DFT results

Au3Cu3Bi2 in Amm2, on the lattice of Au3Cu3Sn2 | PBE | DOS near E_F (about ±0.2 eV) 0.304 states/eV per atom
MgMnF4 in Cmmm, +3% uniaxial strain along [010] | PBE | magnetization M 0.83 μB/atom
SnSi2CGe2 in Imm2 | SevenNet-l3i5 (machine-learned potential) (remark: doubtful: it relaxed to a cell whose proportions differ from the given one's by over 8%) | volume per atom 19.7 Å3/atom
ErZrC2 in R-3m | r2SCAN | electronic DOS g(E_F) 0.455 states/eV per atom | average v_F 6.506 10⁵ m/s | spin polarisation in the vicinity of the Fermi level -6.18 % | largest local spin magnetic moment μ_spin 2.997 μB
InGa3As3Bi in Amm2 | MACE-MPA-0 (machine-learned potential) | volume per atom 27.5 Å3/atom
Ru2Ni in P-3m1 | PET-OMat-S (machine-learned potential) (remark: without LO-TO splitting) | top zone-centre optical mode 241 1/cm
ordered Sn1.5Ge1.5As4 in R-3m | PBE | DOS near E_F (about ±0.4 eV) 0.586 states/eV per atom
Mg3ZnO4 in Pm-3m | PBEsol | ΔH_f -2.47 eV per atom
MgLa2CrO6 in P-1 | PBE+U | unit-cell edge length a 5.497 Å | cell length b 5.530 Å | unit-cell parameter c 5.550 Å
ordered In0.25Al0.75P0.75As0.25 in Pmm2 | HSE06 | calculated minimum direct band gap 2.241 eV
ordered PbS0.5Se0.5, freestanding sheet | PBE (remark: without LO-TO splitting) | top zone-centre optical mode 237 1/cm
AlB2-type TaB2 | WC (remark: without LO-TO splitting) | top zone-centre optical mode 803 1/cm
MgFeO2 in R-3m, +3% uniaxial strain along [1-100], other dimensions held | PBE | DOS near E_F (about ±0.2 eV) 0.466 states/eV per atom | average v_F 1.926 10⁵ m/s | spin polarisation in the vicinity of the Fermi level -100 % | largest local spin magnetic moment μ_spin 3.502 μB | strain energy 6.471 meV atom⁻¹ | uniaxial stress (tension positive) 7.502 GPa
cubic BP | AM05 | Hill shear modulus 157.6 GPa | polycrystalline Young's modulus (Hill) 354.9 GPa | elastic modulus C11 328.7 GPa | elastic modulus C12 72.85 GPa | elastic modulus C44 181.2 GPa [measured: shear modulus = 157 GPa (polycrystal, derived from nanoindentation modulus and X-ray bulk modulus), Young's modulus = 362 GPa (polycrystal, nanoindentation), C11 = 315 GPa (cubic, single crystal, 298 K), C12 = 83 GPa (single crystal, picosecond interferometry at room temperature), C44 = 160 GPa (293 K)]
TiPdPt2Si3Ge in Pm, -0.75% uniaxial strain along [001] | PBEsol | unit-cell edge length a 5.590 Å | cell length b 3.572 Å | unit-cell parameter c 6.142 Å | crystallographic density D_x 9.498 g/cm³ | ⟨d_NN⟩ 2.453 Å | shortest Pd–neighbor distance in the first coordination shell 2.420 Å
wurtzite GaN in P63mc | PBEsol | lowest q = 0 optical phonon frequency ν_opt (minus sign if imaginary) 136.4 1/cm | direction-averaged optical dielectric constant 5.901 | directionally averaged long-wavelength refractive index 2.429 [measured: electronic permittivity = 5.35 (wurtzite, high-frequency), refractive index = 2.3 (wurtzite, 300 K)]
TiIrSi in Pnma, +2.4% uniaxial strain along [010] | PBE | DOS near E_F (about ±0.4 eV) 0.647 states/eV per atom
ordered BiSc0.5In1.5N3 in C2 | r2SCAN | crystallographic density D_x 8.843 g/cm³ | ⟨d_NN⟩ 2.311 Å | unit-cell edge length a 5.937 Å | cell length b 10.18 Å | unit-cell parameter c 5.939 Å | lattice parameter β (conventional cell) 111.2 deg
NbTaSi2 in Cmmm | PBE | calculated E_g 0.00 eV
CuPt-ordered In0.5Ga0.5P in R3m, +0.75% biaxial strain in the (0001) plane | MACE-MPA-0+D3(BJ) (machine-learned potential) (remark: without LO-TO splitting) | top zone-centre optical mode 352 1/cm [measured: unstrained In0.5Ga0.5P (alloy, F-43m): highest zone-centre phonon = 372 cm⁻¹ (infrared transmission)]
zincblende GaP in F-43m, -2% uniaxial strain along [110] | PW91 | calculated minimum direct band gap 1.761 eV [measured: unstrained GaP (zincblende, F-43m): smallest direct gap = 2.78 eV (300 K, at zone centre)]
Ge3Si5 in P3m1 | PBEsol | lowest q = 0 optical phonon frequency ν_opt (minus sign if imaginary) 61.23 1/cm
NaY2FeO6 in R-3, -1.5% uniaxial strain along [0001] | r2SCAN | volume per atom 11.5 Å3/atom
HgZn2Sn3P6 in P-4m2, -1.5% biaxial strain in the (001) plane | PET-OMat-S (machine-learned potential) | volume per atom 23.9 Å3/atom